DFT results

crystal & space group & system & method & remark & result & experiment \\
\hline
CaMnBi2 & P4/nmm & (100) surface, 6.8 Å film & PBE & not the ground state & DOS within ~0.2 eV of E$_F$ 0.648 states/eV per atom; spin polarization near E$_F$ 12.33 %; maximum local spin moment 3.055 μ_B & - \\
SnSSe & No. 11 & neutral V$_{\mathrm{Se}}$ center, 24-atom cell & HSE06@PBE & - & calculated largest gap near E$_F$ 0.977 eV; calculated E$_{gap}$ (HOMO-LUMO) 0.977 eV & SnSSe (alloy, P-3m1): band gap 1.59 eV (nanostructure, diffuse reflectance) \\